Computed values

PET-OMat-S (machine-learned potential) predicts that Ti7Ni (space group Im-3m) (remark: without LO-TO splitting) has a highest-frequency Γ mode without LO–TO splitting of 234 cm^-1.
GLLB-SC predicts that hafnium oxide (HfO2) (space group Pbcn) (+1.5% uniaxial strain along [001], other dimensions held) has an electron effective mass m* of 1.07 m_0.
r2SCAN-L gives Y3InTe6 (space group R3m) (on the lattice of Bi3InTe6) a theoretical minimum direct energy gap of 1.123 eV.
rSCAN gives La2Cu2Au3 (space group C2/m) a mean density of states in a window of roughly ±0.2 eV centred on E_F of 0.555 states/eV per atom.
DFT (PBEsol) predicts that kesterite-type copper zinc germanium sulfide (-1% uniaxial strain along [110]) has an atomic volume of 18.2 Å^3/atom.
HSE06 hybrid DFT gives Zr3Bi2Sb (space group Cmcm) (-1.5% uniaxial strain along [010]) a mean density of states in a window of roughly ±0.4 eV centred on E_F of 0.462 states/eV per atom, a strain energy per atom of 3.016 meV atom⁻¹ and a uniaxial stress (tension positive) of -2.813 GPa.
SevenNet-0+D3(BJ) (machine-learned potential) predicts that Ba2Zn2PSbO (space group Cm) (remark: doubtful: it relaxed to a cell whose proportions differ from the given one's by over 8%; without LO-TO splitting) has a highest-frequency Γ mode without LO–TO splitting of 370 cm^-1.
DFT (PBEsol) predicts that lithium aluminum selenide (LiAlSe2) (space group I-42d) (-2.4% uniaxial strain along [100]) has a harmonic mean of the directional hole effective masses of 0.556 m_0, a strain energy per atom of 1.368 meV atom⁻¹ and a uniaxial stress (tension positive) of -0.722 GPa.
rev-vdW-DF2 gives TaNbS4 (space group P2/m) an atomic volume of 19.6 Å^3/atom.
PET-OMat-S (machine-learned potential) predicts that TbMnSb2 (space group P4/nmm) has a bulk elastic modulus of 50 GPa.
DFT (PBEsol) gives BaLaAgS3 (space group Cmcm) a modulus of rigidity (Hill average) of 13.66 GPa, an E_Hill of 37.56 GPa, a ν_VRH of 0.375, an aggregate compressional wave velocity V_P of 3.592 km s⁻¹ and a transverse acoustic velocity v_T in polycrystalline form of 1.606 km s⁻¹.
CHGNet 0.3.0 (machine-learned potential) predicts that rhombohedral ScCuO2 (+1.5% biaxial strain in the (0001) plane) has an atomic volume of 13.3 Å^3/atom. Measurements on unstrained ScCuO2 (R-3m) find a volume of 12.75 Å³/atom (diffraction).
DFT-LDA gives Pt2AsN3 (space group P21) a mean density of states in a window of roughly ±0.4 eV centred on E_F of 0.081 states/eV per atom.
r2SCAN meta-GGA gives Li2CdTe2 (space group P21/m) a ΔE_f of -0.79 eV/atom.
DFT-LDA gives Ca3Mg2Cu2As4 (space group P-3m1) a theoretical minimum direct energy gap of 0.468 eV.
DFT (PBEsol) gives MnS (space group I-4m2) a net magnetization of 0.00 μB per atom.
BEEF-vdW predicts that Li4Sr4As3P (space group Pm) (at 3 GPa) has a harmonic mean of the directional hole effective masses of 0.339 m_0.
r2SCAN+rVV10 gives C12H20CoN2O12 (space group C2/m) (at 2 GPa) (remark: without LO-TO splitting) a highest-frequency Γ mode without LO–TO splitting of 3498 cm^-1.
r2SCAN meta-GGA gives BaHfSe3 (space group P63/mmc) an atomic volume of 28.6 Å^3/atom.
MACE-MPA-0 (machine-learned potential) predicts that Ti9Cd3CN2 (space group P-3m1) has an atomic volume of 14.8 Å^3/atom.
r2SCAN meta-GGA gives Fe4GaGe3 (space group R3) a theoretical band-gap energy of 0.00 eV.
r2SCAN meta-GGA gives ditungsten carbide (W2C) (space group P-31m) (+0.8% uniaxial strain along [0001]) a unit-cell edge length a of 5.221 Å, a cell parameter along the c axis of 4.786 Å, a ρ of 16.75 g/cc, an average distance from each atom to its closest neighbor of 2.104 Å, a minimum first-shell distance around W of 2.099 Å and a distance from W to its farthest first-shell neighbor of 2.121 Å. In experiments on unstrained W2C (hexagonal (L'3), P63/mmc), the density is 17.34 g/cm³ (X-ray density). In experiments on unstrained W2C (ε-Fe2N type, P-31m), a = 5.184, c = 4.721 Å (powder, quenched from 2370-2670 K, neutron diffraction).
DFT (PBEsol) gives BaAgCuSe2 (space group Cmme) (remark: without LO-TO splitting) a highest-frequency Γ mode without LO–TO splitting of 301 cm^-1.
DFT (PBEsol) predicts that FeNiTi2O6 (space group R3) has a reflectivity R(λ = 589 nm) of 29.25 %, a refractive index at 589 nm of 3.235, an extinction coefficient at 589 nm of 0.596, a refractive index at 193 nm of 1.679 and an extinction coefficient at 193 nm of 1.206.
WC predicts that RhPS (space group Pmn21) has a theoretical minimum direct energy gap of 0.955 eV.
DFT-LDA gives D03 triiron silicide (remark: doubtful: it includes the strain energy of another functional's geometry) a ΔE_f of -0.35 eV/atom. Experimentally, it has a formation enthalpy of -94.1 kJ/mol (298 K).
HSE06 hybrid DFT gives AgTmS2 (space group R-3m) (remark: doubtful: the cells may be in different spin or electronic states, so their differences needn't come from the stated change) a mean density of states in a window of roughly ±0.2 eV centred on E_F of 1.092 states/eV per atom, a spin polarization ratio near the Fermi energy of -84.00 % and a largest local spin magnetic moment μ_spin of 1.678 μB.
HSEsol gives corundum-type Mg4Ta2O9 (space group P-3c1) (-1% biaxial strain in the (11-20) plane) a theoretical minimum direct energy gap of 5.759 eV.
PET-OMat-S (machine-learned potential) gives Pt2NiAgCo8 (space group P2/m) (-2% uniaxial strain along [010]) an atomic volume of 12.3 Å^3/atom.
r2SCAN meta-GGA gives MnAu2Sn (space group Fm-3m) a ρ of 12.62 g/cc, an average distance from each atom to its closest neighbor of 2.895 Å, a unit-cell edge length a of 6.685 Å and an average nearest-neighbor distance at the 8-coordinate Au site of 2.895 Å.
PET-OMat-S (machine-learned potential) predicts that Co2BiCu2In (space group P3m1) has a ΔE_f of 0.33 eV/atom.
PET-OMat-S (machine-learned potential) gives HfZrNbSe6 (space group P3m1) (remark: doubtful: it relaxed to a cell whose proportions differ from the given one's by over 8%; without LO-TO splitting) a highest-frequency Γ mode without LO–TO splitting of 169 cm^-1.